Within PBE0@PBE, β-strontium bromide is found to have a theoretical band gap Eg of 6.15 eV. Ba3Ca (Pm-3m) was studied in DFT-PBEsol, where its N(E) within ~0.2 eV of EF equals 1.940 states/eV per atom, its single-crystal elastic constant C11 equals 8.56 GPa, its single-crystal elastic constant C12 equals 9.90 GPa and its single-crystal elastic constant C44 equals 9.79 GPa. Within PBE+D3(BJ), frankdicksonite (barium fluoride) is found to have a mean atomic volume of 20.2 Å³/atom. In experiments on it, the volume is 19.86 Å³/atom (diffraction). rock-salt TiN (Fm-3m) (+1% biaxial strain in the (110) plane, other dimensions held) was studied in DFT-PBEsol, where its N(E) within ~0.2 eV of EF equals 0.415 states/eV per atom, its mean Fermi speed equals 7.127 10⁵ m/s, its ħω_p (directional average) equals 7.777 eV, its directionally averaged resistivity–mean free path product equals 6.046 10⁻¹⁶ Ω m², its total energy per atom referenced to zero strain equals 4.099 meV per atom and its mean biaxial stress (tension positive) equals 6.917 GPa. Experimentally, unstrained TiN (Fm-3m) has a plasma energy of 7 eV. potassium calcium fluoride (Pm-3m) was studied in DFT-PBEsol, where its mean atomic volume equals 17.2 Å³/atom. Within DFT-PBE, AuCu2Y3 (P-3m1) is found to have a N(E) within ~0.4 eV of EF of 0.707 states/eV per atom and an alloy formation enthalpy from the Pm-3m parent compounds YCu and YAu of 0.509 meV per atom. body-centered cubic rubidium was studied in AM05, where its bulk modulus equals 3 GPa. In the lab, it shows a bulk modulus of 2.6 GPa (cubic, 298 K). Within WC, WTaN (P3m1) is found to have a theoretical band gap Eg of 0.00 eV. dolomite (MgCaC2O6) (-1% equibiaxial strain in (0001)) was studied in PET-OMat-S (machine-learned potential), where its mean atomic volume equals 10.9 Å³/atom. As measured, unstrained MgCaC2O6 (R-3) has a volume of 10.65 Å³/atom (diffraction). wurtzite AlN (P63mc) (at 1.5 GPa) was studied in mBJ, where its effective mass of electrons equals 0.34 m_e. Within PET-OMAD-S (machine-learned potential), B2 cesium chloride (at 1.5 gigapascals) is found to have a G_VRH of 14.31 GPa, a Young's modulus E in the Hill approximation of 36.20 GPa, a single-crystal elastic constant C11 of 45.49 GPa, a single-crystal elastic constant C12 of 15.70 GPa, a single-crystal elastic constant C44 of 13.93 GPa and a Poisson's ratio (Hill) of 0.265. Experiment gives CsCl (CsCl type, Pm-3m) at ambient pressure a C12 of 8.82 GPa (single crystal, 298 K). Experiment gives CsCl (Pm-3m) at ambient pressure a shear modulus of 10.1 GPa (298 K, Hill average of single-crystal elastic constants, ultrasonic), a Young's modulus of 25 GPa, a C11 of 36.44 GPa (single crystal, 298 K), a C44 of 8 GPa (single crystal, 293 K, ultrasonic) and a Poisson's ratio of 0.27. Within DFT-HSE06, brucite MgH2O2 (uniaxial strain ∥ [11-20]: -0.5%) is found to have a theoretical band gap Eg of 6.42 eV.